DFT results

At the r2SCAN meta-GGA level, Zn6Se3TeS2 in P2 shows a volume of 20.5 Å³/atom. According to PBEsol+D3, monoclinic aluminium chloride in #12 ((001)-plane biaxial strain: +2%) has a calculated smallest direct gap of 5.068 eV. According to r2SCAN meta-GGA, cubic Ti4PdPt3Sn4 in #215 ([110]–[001] shear strain: +4.5%) has a mean electron mass of 1.30 m_e. According to MACE-MPA-0 (machine-learned potential), rhombohedral ordered In0.5Al0.5P0.25As0.75 in #160 has a volume of 25.5 Å³/atom. According to MACE-MPA-0 (machine-learned potential), WMoO6 in P4mm (+2% biaxial strain in the (001) plane) has an energy relative to the unstrained cell of 13.60 meV/atom and a mean in-plane stress, positive in tension of 7.540 GPa. At the r2SCAN meta-GGA level, cubic VNbC2 in #227 shows a density of states within about 0.4 eV of the Fermi level of 0.446 states/eV per atom. At the DFT (PBEsol) level, orthorhombic Cs4PF in #31 ((001)-plane biaxial strain: +4.5%) shows a volume of 46.5 Å³/atom. According to rev-vdW-DF2, rhombohedral Pb3TaPO8 in #160 (remark: doubtful) has a hole mass (harmonic mean over directions) of 2.477 m_e. In experiments on unstrained GaP (zinc blende, F-43m), the highest zone-centre phonon is 367.3 cm⁻¹ (300 K, Raman scattering). According to DFT (PBEsol), zinc-blende gallium(III) phosphide ((110)-plane biaxial strain: -1%) (remark: without LO-TO splitting) has a top optical phonon of 366 cm-1. At the DFT (PBEsol) level, tetragonal Y2Ti2O3S3 in #115 shows a lattice constant a of 3.670 Å, a lattice constant c of 12.30 Å, a density of 4.185 g/cm³ and a mean distance to the nearest neighbour of 2.205 Å. At the HSE06@PBE level, InGaAl2N4 in Cm (+2.4% uniaxial strain along [010]) shows a calculated band gap of 3.04 eV. According to GLLB-SC, rock-salt lithium chloride (pressure: 3 GPa) (remark: doubtful) has a hole mass (harmonic mean over directions) of 1.178 m_e. At the r2SCAN meta-GGA level, monoclinic ordered Ta0.5Nb0.5Mo2P3 in #8 ((100)-plane biaxial strain: -3%) shows a longest distance from Mo to its first shell of neighbours of 2.461 Å and a strain normal to the (100) plane of 2.901 %. At the DFT (PBEsol) level, hexagonal HfVN2 in #187 shows a volume of 9.9 Å³/atom. According to PET-OMAD-S (machine-learned potential), tetragonal Ba3Zr2S4Te3 in #107 (remark: without LO-TO splitting) has a top optical phonon of 418 cm-1. According to DFT (PBEsol), rhombohedral Ta2NbVC3 in #160 has a density of states within about 0.2 eV of the Fermi level of 0.436 states/eV per atom.